{"formula": "delafossite copper(I) chromite", "xc": "MS2", "spin moment of Cr [μB]": 2.35, "experiment": "ordered moment 2.8 μB (for Cr, give or take 0.2, the largest moment of an elliptical helix, at 5 K, by neutron diffraction, on a single crystal)"}
{"formula": "bixbyite gadolinium sesquioxide", "xc": "revPBE", "formation energy [eV per atom]": -3.31, "experiment": "formation enthalpy -1819.6 kJ/mol (298.15 K)"}
{"formula": "praseodymium hexaboride (PrB₆)", "sg": "Pm3̄m, cubic", "xc": "MS2", "volume [Å³ per atom]": 10.0, "experiment": "volume 10.00 Å³/atom (diffraction)"}
{"formula": "Heusler Co₂TiSn", "sg": "Fm3̄m, cubic", "xc": "GGA-PBEsol", "lattice constant a [Å]": 6.007, "experiment": "a = 6.072 Å (295 K, X-ray powder diffraction)"}
{"formula": "elemental silicon (Si)", "xc": "B3LYP", "theoretical band gap [eV]": 1.82, "experiment": "band gap 1.14 eV (undoped)"}
{"formula": "rutile titanium(IV) oxide", "sg": "P4₂/mnm, tetragonal", "xc": "HSE", "theoretical least direct gap [eV]": 3.44, "experiment": "smallest direct gap 3.2 eV (rutile)"}
{"formula": "barium manganese tetrafluoride (BaMnF₄)", "sg": "Cmc2₁, orthorhombic", "xc": "r2SCAN+D4", "lattice constant a [Å]": 4.236, "lattice constant b [Å]": 15.178, "lattice constant c [Å]": 5.978, "experiment": "a = 4.237, b = 15.17, c = 6.021 Å (296 K, diffraction, on the paper's own axes)"}
{"formula": "Lu₅In₃", "sg": "P6₃/mcm, hexagonal", "xc": "optB86b-vdW", "volume [Å³ per atom]": 26.3}
{"formula": "defect chalcopyrite CdGa2S4", "sg": "I-4", "case": "on the r2SCAN structure", "xc": "PBE0", "theoretical least direct gap [eV]": 3.97, "experiment": "smallest direct gap 3.25 eV (thiogallate, 300 K, forbidden transition, optical)"}
{"formula": "cubic SrF2", "sg": "Fm-3m", "xc": "PBE0", "theoretical band gap [eV]": 9.74}
{"formula": "NaYbP₂S₆", "sg": "P1̄, triclinic", "xc": "r2SCAN+D3", "net magnetic moment [μB per atom]": 0.10}
{"formula": "Cs2SO4", "sg": "Pnma", "xc": "HSE", "lattice constant a [Å]": 8.390, "lattice constant b [Å]": 6.297, "lattice constant c [Å]": 11.078, "experiment": "a = 8.218, b = 6.244, c = 10.916 Å (diffraction, on the paper's own axes)"}
{"formula": "eulytine (bismuth orthosilicate)", "xc": "GGA-PBEsol", "bulk modulus [GPa]": 65}
{"formula": "B2 CuZn", "xc": "RPBE", "elastic constant C33 [GPa]": 108, "elastic constant C44 [GPa]": 79.4, "elastic constant C66 [GPa]": 79.4, "experiment": "C44 82.4 GPa (single crystal)"}
{"formula": "1T-vanadium(IV) selenide", "xc": "optB88-vdW", "elastic constant C33 [GPa]": 40.3, "elastic constant C44 [GPa]": 13.8, "elastic constant C66 [GPa]": 48.3}
{"formula": "tetragonal barium dicarbide", "sg": "I4/mmm, tetragonal", "xc": "PET-MAD (a learned potential that was trained on r2SCAN), at its own relaxed structure and not DFT's", "formation energy [eV per atom]": -0.11, "experiment": "formation enthalpy -18 kcal/mol (298 K)"}
{"formula": "titanium carbosilicide MAX phase", "xc": "rVV10", "bulk modulus [GPa]": 179, "experiment": "bulk modulus 206 GPa (MAX phase)"}
{"formula": "cubic perovskite potassium trifluoromagnesate", "xc": "r2SCAN, harmonic", "remark": "without LO-TO splitting", "highest zone-center phonon frequency [cm⁻¹]": 474, "experiment": "highest zone-centre phonon 498 cm⁻¹ (cubic perovskite, highest of three infrared-active f1u modes, infrared absorption)"}
{"formula": "gadolinium orthoferrite (GdFeO₃)", "xc": "r²SCAN", "remark": "with HSE06's ε∞", "highest phonon at Γ with LO-TO splitting [cm⁻¹]": 666}
{"formula": "wurtz-stannite AgCd₂GaS₄", "xc": "r²SCAN", "theoretical least direct gap [eV]": 1.59, "experiment": "optical gap 2.15 eV (orthorhombic, 300 K)"}
{"formula": "9R-barium ruthenium trioxide", "sg": "R3̄m, rhombohedral", "xc": "AM05", "remark": "without LO-TO splitting", "highest zone-center phonon frequency [cm⁻¹]": 657, "experiment": "highest zone-centre phonon 625 cm⁻¹ (9-layer polytype, single crystal, 300 K, Raman scattering)"}
{"formula": "Rh2S3", "sg": "Pbcn", "xc": "rev-vdW-DF2", "volume [Å³ per atom]": 15.8, "experiment": "volume 15.54 Å³/atom (diffraction)"}
{"formula": "Na₂CdGe₂S₆", "sg": "Cc, monoclinic", "xc": "r2SCAN0", "formation energy [eV per atom]": -0.86}
{"formula": "1T-palladium ditelluride", "xc": "vdW-DF3-opt2", "formation energy [eV per atom]": -0.34, "experiment": "formation enthalpy -75.75 kJ/mol (298.15 K, solution calorimetry)"}